Calculated properties

orthorhombic Re2Nb2TaSc in No. 44 | DFT-PBE | volume 18 Å³ per atom
rhombohedral ordered Zr0.5Ti0.5Ge in No. 166 | DFT-PBE | volume 19 Å³ per atom
D019 Rh3Mo in No. 194 | PET-OMAD-S (machine-learned potential) | volume 14 Å³ per atom [experiment: volume 14.02 Å³/atom (diffraction)]
monoclinic Be2Na2O3 in No. 14 | MACE-MPA-0+D3(BJ) (machine-learned potential) | volume 9 Å³ per atom
tetragonal ordered Sn0.625Si0.25Ge0.125 in No. 121 | PET-MAD-S 1.6 (machine-learned potential) | volume 30 Å³ per atom
FeNiSi2 in P21 | DFT-PBE | volume 11 Å³ per atom
monoclinic Ni5Pd2 in No. 12 | DFT (LDA) | volume 11 Å³ per atom
AgPd3 in Pm-3m | MACE-MPA-0 (machine-learned potential) | volume 16 Å³ per atom
trigonal ordered Zr0.25Ti0.75Re2 in No. 156 | DFT-PBEsol | volume 16 Å³ per atom
face-centered cubic Pb | DFT-PBEsol | volume 30 Å³ per atom [experiment: volume 30.33 Å³/atom (diffraction)]
In3Ga2AsSb4 in R3m | PET-OMat-S (machine-learned potential) | volume 33 Å³ per atom
orthorhombic Zn2SiO4 in No. 55 | SevenNet-0 (machine-learned potential) | volume 10 Å³ per atom [experiment: Zn2SiO4 (R-3): volume 12.46 Å³/atom (diffraction)]